| compound | space group | system | functional | remark | result | experiment |
|---|---|---|---|---|---|---|
| tetragonal HfSiO4 | I41/amd | neutral Hf-site vacancy, pure-element reservoirs, 36-atom supercell | r2SCAN+D3(BJ) | doubtful: it includes the strain energy of another functional's geometry | formation energy E_f 19.3 eV | - |
| rhombohedral Rb2LiInCl6 | R-3m | - | r2SCAN | - | enthalpy of formation -1.9 eV atom⁻¹ | - |
| tetragonal HfTi6N7 | I4/mmm | - | r2SCAN | - | lattice constant a 3.035 Å; c lattice constant 30.04 Å | - |
| L21-TiNi2Al | - | neutral Ni-site vacancy, pure-element reservoirs, 32-atom supercell | WC | doubtful: it includes the strain energy of another functional's geometry | formation energy E_f 1.4 eV | - |
| TaNb2C3 | P-3m1 | Sb substituting for Nb, 1 in 8 | BLYP | - | density of states within about 0.4 eV of the Fermi energy 0.310 states/eV per atom | - |
| tetragonal AgInSe2 (1 1 0) | - | film thickness 4.3 Å | LDA | - | surface energy 0.4 J m⁻² | - |
| cubic TiNbCo4 | F-43m | substitutional Ta impurity at the Nb site, 1-in-4 replacement | PBEsol | - | lattice constant a 6.592 Å; average distance from the impurity site to the 16 nearest atoms 2.762 Å; change in average atomic volume 0.116 % | - |
| tetragonal B2Te5 (1 0 0) | I4/m | film thickness 16.0 Å | PBEsol | - | electron affinity (EA) 4.4 eV | - |
| MnNiP2S6 | C2 | sheet, 1 layer | rev-vdW-DF2 | - | ionization potential 5.4 eV | - |
| trigonal PTaC2 | P3m1 | - | PBE+D3(BJ) | - | lattice constant a 3.133 Å; c lattice constant 12.51 Å; ρ 7.373 g/cm^3; mean nearest-neighbor separation 1.950 Å; average layer-to-layer distance 12.51 Å | - |
| alpha-GeSe | Pnma | 2D sheet, number of layers: 3 | rev-vdW-DF2 | - | electron affinity (EA) 3.8 eV | GeSe (Pnma): electron affinity 4.27 eV (ionisation energy less the band gap) |
| monoclinic GaAlAs2 (0 1 0) | Cm | film thickness 8.0 Å | HSE06@PBE | - | electron affinity (EA) 3.5 eV | - |
| zinc-blende GaP (1 1 0) | - | film thickness 11.5 Å | PBE+D4 | - | calculated VBM–CBM gap 1.1 eV | bulk GaP (F-43m): band gap 2.26 eV (300 K) |
| orthorhombic CaZn2Cu3 | Cmmm | - | vdW-DF-cx | - | enthalpy of formation -0.2 eV atom⁻¹ | - |
| tetragonal SnSiGe2 | P-4m2 | - | GFN1-xTB (tight binding) | - | volume per atom 25 A^3/atom | - |
| B2 PdCu | Pm-3m | - | LDA | doubtful | density of states within about 0.2 eV of the Fermi energy 0.707 states/eV per atom | - |
| orthorhombic Ta2MoSi6 (0 0 1) | C222 | film thickness 13.1 Å | r2SCAN+rVV10 | doubtful: it includes the strain energy of another functional's geometry | surface energy 2.6 J m⁻² | - |
| tetragonal Ru2GaAl (1 1 0) | P4/mmm | film thickness 8.4 Å | WC | - | E_vac − E_F 4.7 eV | - |
| orthorhombic ScPb2NbO6 | Pmm2 | - | PBE | - | lattice constant a 4.006 Å; b 8.083 Å; ρ 7.413 g/cm^3; mean nearest-neighbor separation 2.038 Å; mean bond length at the Sc site for 5-fold coordination 2.080 Å | - |
| trigonal InGaAl2N4 | P3m1 | - | PET-MAD-S 1.6 (machine-learned potential) | - | volume per atom 12 A^3/atom | - |
| rhombohedral La2InGaO6 | R-3 | - | SevenNet-0 (machine-learned potential) | - | enthalpy of formation -2.6 eV atom⁻¹ | - |
| trigonal InGaSe2 | P3m1 | substitutional Fe impurity at the Ga site (site 1 of 2), 1-in-8 replacement | PBE+D3(BJ) | - | calculated E_LUMO − E_HOMO 0.000 eV | - |
| Ti3Hf2C2N3 | R3m | - | PET-MAD-S 1.6 (machine-learned potential) | - | K_0 243 GPa | - |
| TaNbO5 | P21/m | neutral Ta vacancy, 28-atom cell, from the pure elements | PBE | - | formation energy E_f 17.2 eV | - |